At the r2SCAN+rVV10 level, IrTeBr in R3m shows an energy of formation of -0.30 eV/atom.
According to DFT (r2SCAN), Ag2CrO2 in P-3m1 has an energy of formation of -1.33 eV/atom.
According to DFT (r2SCAN), Ba2AuAs in R-3m has a volume of 38.0 Å³/atom.
At the DFT (r2SCAN) level, CoO2 in C2/m shows an energy of formation of -1.00 eV/atom.
At the DFT (r2SCAN) level, Co3ZnGe2 in P6/mmm shows a density of 7.84 g/cm³, a cohesive energy of 3.93 eV/atom and a states at Fermi level of 0.477 per eV per atom.
According to DFT (r2SCAN), Sc2(SO3)3 in P63/m has an energy of formation of -2.17 eV/atom.
At the r2SCAN+rVV10 level, CoSeCl in P-3m1 shows a volume of 18.7 Å³/atom.
According to r2SCANh, SrMg2P2 in P-3m1 has an energy of formation of -1.17 eV/atom.
According to r2SCAN+rVV10, GdSiCl in P-3m1 has an energy of formation of -1.58 eV/atom.
At the hybrid DFT (HSE06) level, Li2ZnSiO4 in Pmn21 shows a volume of 10.1 Å³/atom.
At the HSE06 with spin-orbit coupling level, RbLiAu2Te2 in Cmme shows an excess of the least direct gap over the band gap by HSE06 with spin-orbit coupling of 0.04 eV and a narrowing of HSE06's band gap by spin-orbit coupling of 0.04 eV.
According to DFT (r2SCAN), Ag4NiFe3O8 in C2/m (remark: the magnetic order is undecided) has a largest atomic moment of 3.88 μB, a magnetisation of 0.24 T, a size of the spin polarisation at Fermi level of 29 % and a lead of parallel spins over the best other order of -33 meV per magnetic atom.
At the hybrid DFT (HSE06) level, Mg2BN2Cl in C2/c shows a theoretical least direct gap of 5.22 eV.
At the DFT (r2SCAN) level, KMoF4 in Cmcm shows an energy of formation of -2.79 eV/atom.
According to PBE+D3, SCl4 in I-43m has a theoretical least direct gap of 2.66 eV.
At the r2SCAN+rVV10 level, TeO2 in Ama2 shows an energy of formation of -1.08 eV/atom. When TeO2 (P41212) is measured, the formation enthalpy is -77.3 kcal/mol (298 K).
At the PBEsol+DMFT at 600 K level, FeVO3 in R-3 (double counting: following, kelvin: 600) shows a magnetic ions' share of the states at the poorer edge of the gap by DMFT, taken as 0 if there is no gap or a wide band sets it of 79 %.
According to DFT (LDA), Th3Fe in Pnma has a density of 12.65 g/cm³ and a states at Fermi level of 1.26 per eV per atom.
According to DFT (r2SCAN), La3MnSb2O3 in P4/nmm has a net moment of 0.00 μB/atom.
According to DFT (PBE), mu-phase Ta7Ni6 has a net moment of 0.00 μB/atom.
At the DFT (PBE) level, Gd4Cu5Zn3 in Pm shows a shear modulus of 22.2 GPa and a Young's modulus of 60 GPa.
At the PBE+D3 level, Ag2CO3 in P21/m shows an energy of formation of -0.73 eV/atom. In experiments on it, the formation enthalpy is -505.8 kJ/mol (298 K).
According to DFT (PBE), TmPtTl in P-62m has a bulk modulus of 98 GPa.
At the the learned potential PET-OMATPES, at its own relaxed structure and not DFT's level, Ni4SiP3 in R3m shows a volume, as a learned potential alone relaxes it of 12.18 Å³ per atom, a formation energy, as a learned potential alone relaxes it of -0.118 eV per atom and an energy above rivals, as a learned potential alone relaxes it of 358 meV per atom.
At the r2SCAN+U level, Ra2NdFeO5 in Ima2 shows an energy of formation of -2.75 eV/atom.
At the r2SCAN+U level, Cs4K3Fe2F11 in I4/mmm shows a largest atomic moment of 3.42 μB, a magnetisation of 0.00 T and a lead of parallel spins over the best other order of -35 meV per magnetic atom.
At the DFT (r2SCAN) level, Na2Ag2F9 in C2/m shows a density of 4.35 g/cm³, an energy above competing phases of 64 meV/atom and a cohesive energy of 2.90 eV/atom.
At the DFT (PBE) level, KAgTe in I41/amd shows a volume of 48.8 Å³/atom.
According to DFT (r2SCAN), PbHgF6 in R-3 has a volume of 16.0 Å³/atom.
According to r2SCAN+rVV10, UAsP in P4/nmm has a net moment of 0.00 μB/atom.
According to r2SCAN+D4, AlTeI7 in P-1 has a volume of 43.1 Å³/atom. In the lab, AlTeI7 (Pc) shows a volume of 45.50 Å³/atom (diffraction).
According to DFT (r2SCAN), AsCl5 in P-43m has a net moment of 0.00 μB/atom.